DFT results

1. Mg₃Se₂Te (Cc, no. 9): r²SCAN electronic permittivity by r2SCAN 4.54
2. Rh3B (Pnma), (010) surface: r²SCAN surface energy 2.33 J/m²
3. BaCuN (C2/c, no. 15): r²SCAN density 5.76 g/cm³, energy above competing phases -37 meV/atom, cohesive energy 4.06 eV/atom
4. CHf₂N₄ (P3̄m1, no. 164): r²SCAN magnetic moment 0.00 μB per atom
5. ZnGa3ON3 (P3m1): r2SCAN+rVV10 formation energy -0.95 eV per atom
6. KO₃Ta (Pm3̄m, no. 221): r2SCAN+rVV10 formation energy -2.98 eV per atom; vs measured: formation enthalpy -1408 kJ/mol (perovskite, powder, calorimetry)
7. PSY (100) (Pnma, no. 62): r²SCAN (remark: on (100), next to P and Y) barrier to splitting gaseous H2 in r2SCAN 0.831 eV, barrier to splitting adsorbed H2 in r2SCAN 1.01 eV, transition-state energy for splitting H2 in r2SCAN 0.83 eV, energy of H2's fragments side by side in r2SCAN 0.83 eV
8. Ti3GeC2 (P63/mmc), (20-21) surface: r²SCAN surface energy 2.15 J/m²